Computed values

formula & space group & case & functional & remark & result & experiment \\
\hline
AuTe2Cl & #63 & - & DFT-PBEsol & doubtful & density of states within about 0.2 eV of the Fermi level 0.096 states/eV per atom & - \\
rhombohedral MoS$_2$ & - & +1.6% uniaxial strain along [11-20] & PBE+D3(BJ) & - & hole mass (harmonic mean over directions) 0.655 m_e; energy relative to the unstrained cell 2.657 meV/atom; uniaxial stress, positive in tension 3.211 GPa & unstrained MoS2 (2H, P63/mmc): hole mass = 0.8 m_e (in the basal plane, 20 K, ARPES) \\
GaB$_2$As$_3$ & Imm2, no. 44 & - & HSE06@PBE & - & computed smallest direct gap 1.520 eV & - \\
cubic PbHfO3 & Pm-3m & at 4 GPa, started as Pmmm & PBEsol0 & - & computed band gap 4.1 eV & PbHfO3 (perovskite, Pbam) at ambient pressure: band gap = 3.4 eV (optical measurement) \\